Simulation summary

crystal & space group & system & method & remark & result & experiment \\
\hline
(11$\bar{2}$0)-oriented Ga$_{2}$NAs surface & P3m1, No. 156 & d$_{slab}$ = 7.3 Å & r²SCAN & doubtful: it includes the strain energy of another functional's geometry & surface energy 0.1 J/m2 & - \\
In$_{2}$Ga$_{5}$As$_{7}$ & P1, No. 1 & neutral arsenic vacancy (site 7 of 7), 28-atom supercell & LDA & doubtful & net spin moment of the cell 0.000 μB; largest spin moment on one atom 0.000 μB & - \\
(1 1 0)-oriented sphalerite ZnSe surface & - & d$_{slab}$ = 12.2 Å & PBE & - & electron affinity 4.0 eV & electron affinity 4.12 eV ((110) face, photoemission ionisation energy minus band gap) \\
(1 0 0)-oriented Hf$_{4}$CP$_{4}$ surface & I4/mmm, No. 139 & d$_{slab}$ = 4.5 Å & PBEsol & - & electron affinity 3.7 eV & - \\
(1 0 0)-oriented ordered Ta$_{0.5}$Nb$_{0.5}$N surface & Imm2, No. 44 & d$_{slab}$ = 4.4 Å & PBE & - & surface energy 3.0 J/m2 & - \\
ordered TiGa$_{0.5}$Al$_{0.5}$ & Pmmm, No. 47 & - & PET-OMat-S (machine-learned potential) & - & shear modulus (Hill average) 62.49 GPa; Young's modulus (Hill average) 157.2 GPa & - \\
(1 1 0)-oriented zinc-blende BP surface & F$\bar{4}$3m, No. 216 & d$_{slab}$ = 9.6 Å & r²SCAN & - & ionization energy 5.8 eV & - \\
(0 1 0)-oriented ordered Sn$_{0.5}$Si$_{0.5}$O$_{2}$ surface & P2$_{1}$2$_{1}$2, No. 18 & d$_{slab}$ = 7.4 Å & WC & - & ionization energy 6.8 eV & - \\
ZrTe2 & P-3m1 & neutral Li interstitial, 27-atom cell, Zr-rich & PBE+D3(BJ) & - & formation energy -1.4 eV & - \\
Li$_{9}$Al$_{4}$ & P$\bar{1}$, No. 2 & zinc replacing aluminum (site 2 of 2), 1-in-8 replacement & PBE & - & lattice constant a 4.464 Å; lattice constant b 5.343 Å; lattice constant c 9.569 Å; mean distance from the doped site to its 14 nearest neighbours 2.934 Å; change in volume per atom -0.534 % & - \\
ordered In$_{1.5}$Al$_{0.5}$O$_{3}$ & R3, No. 146 & - & vdW-DF-cx & doubtful: it includes the strain energy of another functional's geometry & formation energy -2.0 eV/atom & - \\
SnO$_{2}$ & P$\bar{3}$m1, No. 164 & - & PBE+D3(BJ) & - & formation energy -1.5 eV/atom & SnO2 (P42/mnm): formation enthalpy -577.6 kJ/mol (298 K) \\
BiTaO$_{4}$ & Cmmm, No. 65 & - & PBE & - & computed band gap 1.8 eV & BiTaO4 (phase not stated): band gap 2.7 eV \\
(1 0 0)-oriented Li$_{3}$PSe$_{4}$ surface & I$\bar{4}$2m, No. 121 & d$_{slab}$ = 14.9 Å & RPBE+D3 & - & computed band gap 1.4 eV & - \\
zinc-blende CdS & F-43m & (110) surface, 6.2 Å film & PW91 & - & ionization energy 5.9 eV & CdS (phase not stated): ionisation energy 6.7 eV (single crystal, (110) face, 1x1 surface) \\
Ga$_4$InAlAs$_6$ & Cm & - & SevenNet-0+D3(BJ) (machine-learned potential) & - & volume 24 Å³/atom & - \\
B2Te5 & I4/m & (100) surface, 7.6 Å film & PBEsol+D3(BJ) & - & electron affinity 3.8 eV & - \\
tetragonal FeTe & - & - & PBE & - & density of states within about 0.2 eV of the Fermi level 0.686 states/eV per atom; mean Fermi velocity 3.119 10⁵ m/s; spin polarisation near the Fermi level 12.96 %; largest spin moment on one atom 1.964 μB & ordered moment 2 μB (for Fe, approximate, slightly off-stoichiometric) \\
(1 1 0)-oriented face-centered cubic Ag surface & - & d$_{slab}$ = 5.7 Å & PBE & doubtful & density of states within about 0.2 eV of the Fermi level 0.306 states/eV per atom & - \\
Li4Na2HgPb & P4/mmm & - & PBEsol & doubtful: the cell and its end members may not have kept one structure & energy of mixing from Li2NaPb and Li2NaHg in the Fm-3m structure -1.782 meV/atom & - \\
MgCdTe2 & I-42d & (110) surface, 11.4 Å film & LDA & - & electron affinity 4.0 eV & - \\
SnSSe & P3m1 & In substituting for Sn (site 5 of 5), 6.67% In & r2SCAN+D3(BJ) & - & lattice constant a 3.735 Å; lattice constant c 30.51 Å; mean distance from the doped site to its 6 nearest neighbours 2.726 Å; change in volume per atom -0.079 % & - \\
TaTiO4 & Cmmm & - & PBE & - & density of states within about 0.2 eV of the Fermi level 0.522 states/eV per atom; spin polarisation near the Fermi level 58.89 %; largest spin moment on one atom 0.400 μB & - \\
(0 1 0)-oriented SrSiN$_{2}$ surface & P2$_{1}$/c, No. 14 & d$_{slab}$ = 10.9 Å & SCAN & - & electron affinity 1.3 eV & - \\
zinc-blende GaAs & F-43m & (110) surface, 18.3 Å film & GLLB-SC & - & computed smallest direct gap 1.196 eV & bulk GaAs (cubic, F-43m): band gap 1.35 eV \\
(0 1 0)-oriented Ta$_{3}$Ti surface & Cmmm, No. 65 & d$_{slab}$ = 4.7 Å & LDA & doubtful: it includes the strain energy of another functional's geometry & surface energy 2.7 J/m2 & - \\
(11$\bar{2}$0)-oriented TiVC$_{2}$ surface & R$\bar{3}$m, No. 166 & d$_{slab}$ = 6.0 Å & PBE & - & work function 4.0 eV & - \\
In & - & (001)-cut slab, thickness ≈ 13 Å, Ti substituted for the outermost In & PBEsol & doubtful & density of states within about 0.2 eV of the Fermi level 1.272 states/eV per atom & - \\
WSeTe & P$\bar{3}$m1, No. 164 & isolated sheet, layer count 2 & HSE06@PBE & - & ionization energy 4.3 eV & - \\
NaBiSO & I41md & - & r²SCAN & - & density 6.086 g/cm³; mean distance to the nearest neighbour 2.406 Å; lattice constant a 5.372 Å; lattice constant c 10.59 Å; mean distance from S to its 6 nearest neighbours 2.778 Å; mean distance from O to its 6 nearest neighbours 2.592 Å & - \\
Y2Zn17 & R-3m & - & r²SCAN & - & formation energy -0.3 eV/atom & formation enthalpy -0.291 eV/atom (298 K, Zn vapour pressure) \\
Cs$_{5}$AgSe$_{2}$S & Cm, No. 8 & - & PBEsol & doubtful: it includes the strain energy of another functional's geometry & energy of mixing from Cs5AgSe3 and Cs5AgS3 in the P31m structure -0.250 meV/atom & - \\